First-principles data

We ran PBE+U on BaSrVSnO₆ in P3m1, no. 156 (remark: doubtful) and found that its hole conductivity effective mass (directional harmonic mean) is 2.580 m₀.

We ran SCAN on zincblende titanium monocarbide and found that its V/N is 13.1 Å³ per atom. In the lab, TiC (Fm-3m) shows a volume of 10.13 Å³/atom (diffraction).

We ran PBE on ordered CuTe₀.₅Se₀.₅ in P-6m2, no. 187 (remark: without LO-TO splitting) and found that its ω_max(Γ) is 170 cm-1.

When ordered Ge₀.₂₅Si₀.₇₅ in Fmm2, no. 42 ((100) in-plane biaxial strain of +1%) is calculated with PBE, the longest Ge–neighbour distance in the first coordination sphere is 2.473 Å and the out-of-plane strain ε_⊥ for the (100) orientation is -0.422 %.

When SnPtTe4 in P3m1 is calculated with PBE+D3(BJ), the elastic stiffness coefficient c33 is 64.19 GPa, the elastic stiffness coefficient c44 is 10.23 GPa and the Poisson's ratio (Voigt–Reuss–Hill average) is 0.350.

We ran PET-OMat-S (machine-learned potential) on CsPbBr₂I in P4/mmm, no. 123 (atomic ordering with Pmmm symmetry) and found that its V/N is 46.3 Å³ per atom.

We ran HSE06 on a freestanding sheet of palladium dibromide (remark: doubtful: this k-mesh is coarse for a metal) and found that its WF is 5.65 eV.

We ran PBEsol on GeSnSSe in Amm2, no. 38 (P = 6 GPa) and found that its V/N is 20.1 Å³ per atom.

We ran PBEsol on Cd₆S₃SeTe₂ in P3m1, no. 156 (uniaxially strained by -1.5% along [11-20]) and found that its energy difference ΔE with respect to the unstrained lattice is 0.789 meV atom⁻¹ and its σ (uniaxial, tension positive) is -0.582 GPa.

When AgCu2Sn in Pm is calculated with PET-OMAD-S (machine-learned potential), the ΔE_f is 0.01 eV per atom.

When a freestanding sheet of lead(II) selenide is calculated with PBE, the calculated energy gap is 1.28 eV.

We ran optB88-vdW on Ni₂OSI₂ in Pmm2, no. 25 and found that its mean density of states in a window of roughly ±0.2 eV centred on E_F is 0.576 states/eV per atom.

When ruthenium(VIII) oxide in C2/c, no. 15 (P = 4 GPa) is calculated with r²SCAN+rVV10, the hole conductivity effective mass (directional harmonic mean) is 1.674 m₀.

We ran PBE on NbVO₅ in Cm, no. 8 (sheared by +4.5% between the [010] and [100] axes) and found that its effective mass of electrons is 1.58 m₀.

We ran r2SCAN on TaMo₂CN₂ in Amm2, no. 38 and found that its V/N is 10.4 Å³ per atom.

We ran PET-OMat-S (machine-learned potential) on ordered Sc₀.₅Al₀.₅N in P3m1, no. 156 and found that its V/N is 12.6 Å³ per atom.

When ordered Si₀.₅Sn₀.₅ in Cm, no. 8 ((001) in-plane biaxial strain of +2%) is calculated with PBE0 (remark: doubtful: the step to a band edge, which was taken from another method's bands, may not hold here), the calculated smallest direct gap is 1.171 eV.

We ran LDA on ordered GeSe₀.₇₅Te₀.₂₅ in P4mm, no. 99 (remark: without LO-TO splitting) and found that its ω_max(Γ) is 201 cm-1.

When hafnium orthosilicate in Fmmm, no. 69 is calculated with PBEsol (remark: doubtful), the hole conductivity effective mass (directional harmonic mean) is 1.756 m₀.

When RuCoNi in P3m1, no. 156 is calculated with PBE, the V/N is 12.1 Å³ per atom.

We ran PET-OMat-S (machine-learned potential) on platinum monogermanide in Pnma, no. 62 (lattice fixed to that of NiGe) (remark: without LO-TO splitting) and found that its ω_max(Γ) is 323 cm-1.

When Ni2In-type MnNiGe (uniaxially strained by +3% along [1-100]) is calculated with RPBE, the V/N is 13.3 Å³ per atom.

When Ba2ZrTiO6 in P4/mmm (+2% biaxial strain in the (110) plane, other dimensions held) is calculated with PBE, the average in-plane stress (σ_xx + σ_yy)/2 (tensile > 0) is 6.700 GPa.

We ran PET-OMat-S (machine-learned potential) on rocksalt lutetium monosulfide and found that its ΔE_f is -1.87 eV per atom. Measurements on it find a formation enthalpy of -416.6 kJ/mol (powder, 298 K, Knudsen effusion mass spectrometry with Gibbs-Duhem integration).

When a freestanding sheet of ZnSnS₂ is calculated with r2SCAN (remark: doubtful), the electron affinity χ is 4.24 eV.

We ran HSE06@PBE on PbZnSSe in P3m1, no. 156 (P = 6 GPa) and found that its calculated energy gap is 1.03 eV.

When Pd₃TeO₆ in R3, no. 146 is calculated with r2SCAN, the ΔE_f is -0.44 eV per atom.

We ran PBE on Ir₂Sb in Fm-3m, no. 225 and found that its V/N is 18.7 Å³ per atom.

When ordered Ge₀.₁₂₅Si₀.₈₇₅ in Pm, no. 6 is calculated with GFN1-xTB (tight binding), the V/N is 22.2 Å³ per atom.

When WRu₂Al in Fm-3m, no. 225 (lattice fixed to that of NbRu₂Al) is calculated with PBE, the average nearest-neighbor distance is 2.677 Å and the ⟨d_NN⟩ (W site, 8-fold coordination) is 2.677 Å.

We ran PBEsol on a freestanding sheet of ordered W₀.₅Mo₀.₅Se₂ and found that its IP is 5.13 eV.

We ran PBE on osbornite (titanium mononitride) and found that its V/N is 9.6 Å³ per atom. When it is measured, the volume is 9.51 Å³/atom (diffraction).